DFT results

Crystal & Symmetry & Case & experiment & Theory & Remark & Result \\
\hline
orthorhombic rhodium germanide & - & - & volume = 15.01 Å³/atom (diffraction) & BEEF-vdW & - & average volume per atom 15.7 Å³ per atom \\
Zr$_{2}$InC MAX phase & - & - & a = 3.34, c = 14.91 Å (MAX phase) & optB88-vdW & - & a-axis length 3.365 Å; unit-cell edge length c 15.034 Å \\
higher manganese silicide Mn$_{15}$Si$_{26}$ & - & - & volume = 12.18 Å³/atom (diffraction) & PBE & - & average volume per atom 12.0 Å³ per atom \\
Bi12GeO20 & I23 & - & bulk modulus = 63 GPa (powder, synchrotron X-ray diffraction under pressure) & r²SCANh & - & bulk modulus B$_{0}$ 64 GPa \\
vysotskite (palladium(II) sulfide) & - & - & a = 6.429, c = 6.608 Å (PdS type, tP16) & PBE+D3 & - & a-axis length 6.428 Å; unit-cell edge length c 6.603 Å \\
InPS$_{4}$ & I$\bar{4}$, No. 82 & - & - & r2SCAN & - & E$_{form}$ -0.49 eV/atom \\
seligmannite (PbCuAsS$_{3}$) & - & on the r2SCAN structure & band gap = 1.31 eV (orthorhombic) & DD-RSH-CAM with spin-orbit coupling & - & theoretical minimum direct band gap 1.50 eV \\
CoPS$_{3}$ (cobalt phosphorus trisulfide) & C2/m, No. 12 & - & a = 5.895, b = 10.19 Å (monoclinic layered, single crystal, 160 K, single-crystal neutron diffraction, on the paper's own axes) & vdW-DF2 & - & a-axis length 5.967 Å; b-axis length 10.335 Å; unit-cell edge length c 6.801 Å; angle β between lattice vectors a and c 107.45 deg \\
rock-salt thorium mononitride & - & - & a = 5.159 Å (fcc) & MS2 & - & a-axis length 5.130 Å \\
211 MAX phase vanadium aluminum carbide & - & - & bulk modulus = 152 GPa (sound velocities) & HSE06+D3 & - & bulk modulus B$_{0}$ 217 GPa \\
zircon-type europium vanadate & - & - & - & PBEsol & - & average volume per atom 13.8 Å³ per atom \\
rutile ferrous fluoride & - & - & FeF2 (amorphous): saturation moment per atom = 1.3 μB (film, approximate; saturated at high field, below 21 K, magnetization) & r2SCAN & in its own antiferromagnetic order & total magnetic moment per atom 0.00 μ_B/atom \\
Cs3Cu2I5 & Pnma & on the r2SCAN+rVV10 structure & optical gap = 4.25 eV (as the lowest-energy peak, at 10 K, by photoluminescence excitation spectroscopy, on a single crystal) & LC-ωPBE & - & theoretical minimum direct band gap 8.65 eV \\
BaMgF4 & Cmc21 & - & - & PBEsol & - & c$_{33}$ 95.7 GPa; c$_{44}$ 22.2 GPa; c$_{66}$ 30.7 GPa \\
BeAl$_{6}$O$_{10}$ (beryllium hexaaluminate) & P2$_{1}$/c, No. 14 & - & - & AM05 & - & average volume per atom 8.8 Å³ per atom \\
Cs$_{2}$Cd$_{3}$Te$_{4}$ & Ibam, No. 72 & - & volume = 37.08 Å³/atom (diffraction) & BLYP & - & average volume per atom 44.7 Å³ per atom \\